rutile RuO2
functional: r2SCAN
D(E) averaged from about 0.2 eV below to about 0.2 eV above EF: 0.479 states/eV per atom

InAuPdSn [P3m1]
functional: r2SCAN
elastic stiffness constant C13: 85.08 GPa
elastic stiffness constant C33: 155.7 GPa
elastic stiffness constant C44: 44.36 GPa
isotropically averaged Drude plasma energy: 7.136 eV
Drude ħω_p (ab-plane component): 7.692 eV
ωp ∥ c: 5.867 eV

A-type Y2O3 [P-3m1]
functional: PBEsol
remark: without LO-TO splitting
maximum zone-center phonon frequency (no LO-TO splitting): 504 cm-1
expt.: Y2O3 (Ia-3): highest zone-centre phonon = 592 cm⁻¹ (powder, Raman)

TiAlN2 [P-4m2]
functional: PET-OMAD-S (machine-learned potential)
bulk modulus: 195 GPa